DFT results

GeGaSbTe4 in R3m, rhombohedral, free-standing 2D crystal, 1 ML
functional: LDA
computed band gap: 0.0 eV

rutile TiO2 in P42/mnm, tetragonal, neutral vacancy on the titanium sublattice (V_Ti), 24-atom simulation cell
functional: LDA
remark: doubtful: the moment doesn't fit the electron count, so bands are partly filled on this k-mesh
net spin moment of the cell: 3.61 μB
largest spin moment on one atom: 0.394 μB

GaAl2N3 in Cm, monoclinic, neutral vacancy on the nitrogen sublattice (V_N) (site 3 of 6), 24-atom simulation cell
functional: PBE
mean outward shift of the defect site's first shell of neighbours: -0.061 Å
largest shift of a host atom: 0.126 Å

B2 CoAl in Pm-3m, cubic
functional: MEAM (force field)
volume: 12 Å³ per atom

C54-TiSi2, (0 0 1) slab, thickness t = 10.6 Å
functional: PBEsol
mean distance to the nearest neighbour: 2.518 Å
distance between the film's outermost nuclei: 8.544 Å
shortest distance between two atoms: 2.497 Å

ScAlN2 in C2/m, monoclinic, (0 1 0) slab, thickness t = 7.6 Å
functional: SevenNet-0 (machine-learned potential)
surface energy: 2.4 J/m²

Cu2FI in P3m1, trigonal
functional: PBEsol
volume: 18 Å³ per atom

Na7LiSe4 in P-43m
functional: PBE+D3
volume: 25 Å³ per atom

Hf4CN in Cmmm, (100) surface, 7.6 Å film
functional: PBE
surface energy: 2.4 J/m²

V2RuCoSi2 in Pmn21, orthorhombic
functional: MACE-MPA-0 (machine-learned potential)
shear modulus (Hill average): 72.90 GPa
Young's modulus (Hill average): 194.6 GPa
Poisson's ratio (Hill average): 0.335
longitudinal speed of sound in a polycrystal: 6.564 km/s
transverse speed of sound in a polycrystal: 3.271 km/s
elastic Debye temperature: 465.7 K

SnBi in I-4m2, tetragonal, (1 0 0) slab, thickness t = 18.6 Å
functional: PBE
mean distance to the nearest neighbour: 3.155 Å
distance between the film's outermost nuclei: 15.90 Å
shortest distance between two atoms: 3.119 Å

orthorhombic NiGe in Pnma, orthorhombic
functional: PBE
volume: 14 Å³ per atom
expt.: volume 13.40 Å³/atom (diffraction)